Calculated properties

| crystal | symmetry | system | functional | remark | result | measured |
|---|---|---|---|---|---|---|
| (010)-oriented Ga3As2Sb surface | #44 | slab thickness = 12.3 Å | PBEsol+D3(BJ) | doubtful: it includes the strain energy of another functional's geometry | surface energy γ 1.0 J m-2 | - |
| SnSiO4 | P-421m | (100) surface, 8.9 Å film | SevenNet-0 (machine-learned potential) | - | surface energy γ 0.7 J m-2 | - |
| WVS2Se2 | P3m1 | neutral Se-on-W antisite, 24-atom cell | PBE+D3(BJ) | - | mean radial shift ⟨Δr⟩ of the defect's first neighbours (negative if inward) 0.089 Å; maximum host-atom displacement 0.168 Å | - |
| NaMo3Se3 | P63/m | - | PBE | - | volume per atom 22 Å³ per atom | - |
| delta-MoN | #186 | neutral vacant Mo site (Va_Mo) (site 1 of 2), 32-atom supercell | rVV10 | - | density of states N(E) averaged over approximately EF ± 0.4 eV 0.434 states/eV per atom | - |
| roquesite (CuInS2) | - | (110)-oriented surface, slab thickness = 7.8 Å | PBEsol | - | E_vac − E_CBM 4.4 eV | CuInS2 (chalcopyrite, I-42d): electron affinity 4.04 eV |
| GaAl2P3 | - | thin (010)-oriented layer, ~12 Å slab cut parallel to {110} of the cubic parent structure, with Sb occupying the outermost P sites | PBEsol | - | avg. NN distance rNN 2.384 Å; height difference Δz between the highest and lowest atoms 10.89 Å; nearest-neighbour separation between a substitutional atom and the host film 2.562 Å | - |
| Ti4C3N | #221 | O at the N position (O_N), 1-in-4 replacement | PBEsol | - | density of states N(E) averaged over approximately EF ± 0.4 eV 0.255 states/eV per atom | - |
| (10-10)-oriented wurtzite GaAs surface | - | slab thickness = 13.8 Å | PBEsol | - | E_vac − E_CBM 4.1 eV | GaAs (F-43m): electron affinity 4.07 eV (p-type) |
| MgPb | Pmma | (100) surface, 8.0 Å film | EAM (force field) | - | surface energy γ 0.4 J m-2 | - |
| TiO2(B) | #12 | - | HSEsol | - | calculated smallest valence-to-conduction band gap at the same k-point 4.460 eV | TiO2 (anatase, I41/amd): smallest direct gap 3.98 eV (experiment quoted from earlier work) |
| NaGa4 | - | thin (100)-oriented layer, approx. thickness 8 Å, Al instead of the outermost Ga | optB88-vdW | doubtful | density of states N(E) averaged over approximately EF ± 0.2 eV 0.411 states/eV per atom | - |
| WO3 | P-421m | - | r2SCAN | - | cell parameter a 7.590 Å; c 3.894 Å | - |
| Bi2Te3 | #166 | 2D sheet, 2L | LDA | - | cleavage energy 0.3 J m-2 | - |
| (0001)-oriented YGa3 surface | #194 | slab thickness = 9.0 Å | PBEsol | - | avg. NN distance rNN 2.799 Å; vertical distance between the film's topmost and bottommost nuclei 6.782 Å; shortest interatomic distance 2.725 Å | - |
| NbWS4 | Cm | sheet, 1 layer | r2SCAN+rVV10+SOC | - | calculated VBM–CBM gap 0.0 eV | - |
| (11-20)-oriented wurtzite CdTe surface | - | slab thickness = 11.5 Å | r2SCAN | - | ionization potential (IP) 5.6 eV | CdTe (F-43m): ionisation energy 5.72 eV |
| (101)-oriented Bi2O2Se surface | #139 | slab thickness = 11.1 Å | LDA | - | ionization potential (IP) 4.7 eV | Bi2O2Se (I4/mmm): ionisation energy 5.1 eV (n-type, valence band level) |
| ordered In0.5Ga0.5Se | #164 | 2D sheet, 3L | LDA | - | calculated smallest valence-to-conduction band gap at the same k-point 0.753 eV | - |
| (11-20)-oriented 2H-Ag surface | - | slab thickness = 8.8 Å | WC | doubtful: it includes the strain energy of another functional's geometry | surface energy γ 1.1 J m-2 | Ag (Fm-3m): mean surface energy 1.14 J/m² (crystal-vapour) |
| tetragonal NaTaO3 | - | - | GW (G₀W₀@PBE) | - | calculated VBM–CBM gap 3.5 eV | NaTaO3 (orthorhombic, Pnma): band gap 4.1 eV (direct) |
| (001)-oriented scheelite-type HfGeO4 surface | - | slab thickness = 10.5 Å | MACE-MPA-0 (machine-learned potential) | - | surface energy γ 0.9 J m-2 | - |
| VB | - | thin (110)-oriented layer, approx. thickness 8 Å, Hf instead of the outermost V | PBE | - | net magnetic moment μ 0.1 μ_B/atom | - |
| orthorhombic SnSe | #62 | 2D sheet, 4L | optB88-vdW | doubtful: the k-points may have missed a band edge, or a crossing of bands | E_vac − E_CBM 3.8 eV | SnSe (orthorhombic (GeS-type, Pnma)): electron affinity 4.03 eV ((100) face, photoemission plus optical absorption) |
| pyrite FeS2 | #205 | Ir at the Fe position (Ir_Fe), 1-in-8 replacement | RPBE | doubtful: it includes the strain energy of another functional's geometry | substitution energy 0.4 eV | - |
| (001)-oriented AgFeAs surface | #129 | slab thickness = 6.1 Å | PBEsol | doubtful | WF 3.6 eV | - |
| Hf2ZrTiO8 | #82 | neutral Hf on the Ti site (Hf_Ti), 48-atom supercell | HSE06 | - | calculated width of the largest electronic gap close to EF 5.146 eV; calculated highest occupied to lowest unoccupied eigenvalue gap 5.146 eV | - |
| GeBi2Te4 | #160 | 2D sheet, 2L | r2SCAN+rVV10 | doubtful | E_vac − E_CBM 4.2 eV | - |
| SiSe2 | #152 | - | MACE-MPA-0 (machine-learned potential) | - | formation energy from the elements -0.3 eV atom⁻¹ | SiSe2 (Ibam): formation enthalpy -180 kJ/mol, or -0.61 eV/atom (298 K, thermochemical tables) |
| HfTiVN3 | #156 | - | PET-OMat-S (machine-learned potential) | - | lowest optical phonon frequency at Γ (imaginary shown as negative) 121.1 1/cm | - |
| SnCuPF | #123 | Ag at the Cu position (Ag_Cu), dopant: Ag, 25% | PBEsol | - | density of states N(E) averaged over approximately EF ± 0.4 eV 0.162 states/eV per atom | - |
| Sc4COCl4 | - | neutral Sc vacancy (next to 1 C, 3 Cl and 2 O) in a sheet, 20-atom cell | PW91 | - | density of states N(E) averaged over approximately EF ± 0.4 eV 0.198 states/eV per atom | - |